DFT-PBEsol run on BaFeTeO₆ [P312, trigonal] finished: magnetic moment per atom = 0.22 μB per atom
MACE-MPA-0 (machine-learned potential) run on KZnHgGaSe₄ [I-4, tetragonal] finished: elastic constant C11 = 41.91 GPa, elastic constant C12 = 32.24 GPa, elastic constant C13 = 34.50 GPa, elastic constant C33 = 57.50 GPa, elastic constant C44 = -3.85 GPa, max. Γ phonon freq. (computed cell) = 202.4 cm^-1
PET-MAD-S 1.6 (machine-learned potential) run on ordered K₁.₅Na₀.₅N₂Br [Cm, monoclinic] finished: lowest q = 0 optical phonon frequency ν_opt (minus sign if imaginary) = 53.06 cm^-1
PET-MAD-S 1.6 (machine-learned potential) run on Mg₂Pd₃Sb [P-3m1, trigonal], +1.2% biaxial strain in the (0001) plane finished: lowest q = 0 optical phonon frequency ν_opt (minus sign if imaginary) = 65.26 cm^-1
DFT-PBEsol run on ordered Cd₀.₂₅Zn₀.₇₅O [P-4m2, tetragonal], -0.5% uniaxial strain along [001] finished: atomic volume = 12.7 A^3/atom
rMGGAC run on InAl5Sb6 [C222] (remark: doubtful: the run may have ended in a false, metastable or unconverged electronic or spin state) finished: calculated Eg (direct) = 1.888 eV
DFT-PBEsol run on BaAuMg₂Si [I4mm, tetragonal] finished: elastic constant C33 = 86.56 GPa, elastic constant C44 = 33.48 GPa, direction-averaged Drude plasma frequency = 4.234 eV, intraband plasma energy for polarisation parallel to the basal plane = 3.791 eV, Drude ħω_p (c-axis component) = 5.003 eV, direction-averaged ρλ = 18.17 10⁻¹⁶ Ω m²
HSE12s run on SrCu₄As₂ [R-3m, rhombohedral] finished: calculated band gap = 0.00 eV
DFT-PBEsol run on Hf₂CuGa [Amm2, orthorhombic] finished: density of electronic states g(E) within roughly 0.2 eV on either side of the Fermi level = 0.897 states/eV per atom, Fermi-surface average of vF = 3.318 10⁵ m/s, modulus of rigidity (Hill average) = 65.82 GPa, E_VRH = 170.2 GPa, direction-averaged Drude plasma frequency = 4.416 eV, direction-averaged ρλ = 10.14 10⁻¹⁶ Ω m²
BLYP run on MgAu₂Ga [P4/mmm, tetragonal] finished: density of electronic states g(E) within roughly 0.2 eV on either side of the Fermi level = 0.283 states/eV per atom
Stillinger-Weber (force field) run on ordered HgSe₀.₄Te₀.₆ [R3m, rhombohedral], -0.75% uniaxial strain along [1-100] finished: lowest q = 0 optical phonon frequency ν_opt (minus sign if imaginary) = 22.51 cm^-1
hybrid DFT (HSE06) run on zinc germanate [I-42m, tetragonal] finished: calculated Eg (direct) = 3.982 eV; vs experimental value: Zn2GeO4 (R-3): band gap 4.9 eV (300 K)
hybrid DFT (HSE06) run on wurtzite indium phosphide [P6₃mc, hexagonal], +3% shear strain between [11-20] and [0001] finished: average nearest-neighbor distance = 2.548 Å, min. In–1NN distance = 2.548 Å, longest In bond length in the first coordination shell = 2.562 Å
DFT (r2SCAN) run on Ge₂N₂O [Cmc2₁, orthorhombic] finished: lattice parameter along the a axis = 9.330 Å, lattice constant b = 5.775 Å, unit-cell parameter c = 5.124 Å, mass density = 4.554 g/cm3, average nearest-neighbor distance = 1.784 Å, min. O–1NN distance = 1.758 Å; vs experimental value: a = 9.312, b = 5.755, c = 5.105 Å (time-of-flight neutron diffraction, on the paper's own axes)
HSE06+D3(BJ) run on HfVS₄ [P2/m, monoclinic] finished: atomic volume = 19.0 A^3/atom
DFT-PBEsol run on Nb₃Ru₄Al [Cmmm, orthorhombic] finished: density of electronic states g(E) within roughly 0.2 eV on either side of the Fermi level = 0.782 states/eV per atom, modulus of rigidity (Hill average) = 69.04 GPa, E_VRH = 189.6 GPa, ν (Hill average) = 0.373, longitudinal sound velocity vl (polycrystalline) = 5.861 km s⁻¹, polycrystalline transverse sound velocity = 2.639 km s⁻¹
DFT-PBEsol run on body-centered cubic molybdenum, +1.6% biaxial strain in the (111) plane, other dimensions held finished: basal-plane resistivity scaling figure of merit (ρ0λ) = 6.126 10⁻¹⁶ Ω m², ρλ product along [001] = 6.159 10⁻¹⁶ Ω m², strain-induced change in total energy = 15.17 meV per atom, average in-plane normal stress (+ tensile, − compressive) = 9.418 GPa
DFT (LDA) run on In2SnGeTe4 [P2/m] finished: atomic volume = 28.2 A^3/atom
HISS run on chalcopyrite cadmium silicon arsenide, +2% biaxial strain in the (100) plane (remark: without LO-TO splitting) finished: highest phonon wavenumber at q = 0 (without LO–TO splitting) = 400 cm^-1
DFT-PBEsol run on Ga2Al3N5 [R3m], at 4 GPa finished: atomic volume = 10.6 A^3/atom
DFT-PBEsol run on MgHfCu₄ [F-43m, cubic] finished: K0 = 136 GPa
vdW-DF3-opt1 run on Zr₃SiSe [Cmcm, orthorhombic], +1.6% biaxial strain in the (001) plane finished: density of electronic states g(E) within roughly 0.2 eV on either side of the Fermi level = 0.664 states/eV per atom, strain-induced change in total energy = 5.096 meV per atom, average in-plane normal stress (+ tensile, − compressive) = 2.294 GPa
PBEsol+SOC run on NbMoSi₂C₄ [P3m1, trigonal], at 4 GPa finished: density of electronic states g(E) within roughly 0.2 eV on either side of the Fermi level = 0.468 states/eV per atom
LAK run on TiPd2 [I4/mmm], +1% uniaxial strain along [100] (remark: doubtful) finished: strain-induced change in total energy = -1.236 meV per atom
DFT-PBEsol run on HfPdAl2 [P4/mmm], on the lattice of HfPdGa2 finished: lowest q = 0 optical phonon frequency ν_opt (minus sign if imaginary) = 115.1 cm^-1, phonon resistivity ρph perpendicular to c at room temperature = 12.20 micro-ohm cm, 300 K lattice-scattering resistivity along c = 14.17 micro-ohm cm, EPC constant λ = 0.308, average distance an electron travels between collisions at room temperature = 9.934 nm
MACE-MPA-0 (machine-learned potential) run on Pd₃Se₂ [R32, rhombohedral] (remark: without LO-TO splitting) finished: highest phonon wavenumber at q = 0 (without LO–TO splitting) = 141 cm^-1
DFT-PBEsol run on wolframite indium niobate, at 2 GPa (remark: without LO-TO splitting) finished: highest phonon wavenumber at q = 0 (without LO–TO splitting) = 799 cm^-1; vs experimental value: InNbO4 (P2/c) at ambient pressure: highest zone-centre phonon 817 cm⁻¹ (powder, Raman spectroscopy)
DFT-PBEsol run on SrCd3In6O12Te [R3m] finished: heat of formation = -1.35 eV atom⁻¹
DFT (LDA) run on Li₂InCl₃ [Immm, orthorhombic] finished: calculated Eg (direct) = 3.026 eV
DFT-PBEsol run on Li₉NS₃ [Pm-3m, cubic] finished: lattice parameter along the a axis = 5.455 Å, mass density = 1.766 g/cm3, average nearest-neighbor distance = 2.198 Å; vs experimental value: a = 5.515 Å
PET-OMat-S (machine-learned potential) run on AgInSn [P6₃mc, hexagonal] (remark: without LO-TO splitting) finished: highest phonon wavenumber at q = 0 (without LO–TO splitting) = 123 cm^-1
r2SCAN+D3(BJ)-ATM run on YCuSe₂ [C2/m, monoclinic] (remark: doubtful: it includes the strain energy of another functional's geometry) finished: heat of formation = -1.44 eV atom⁻¹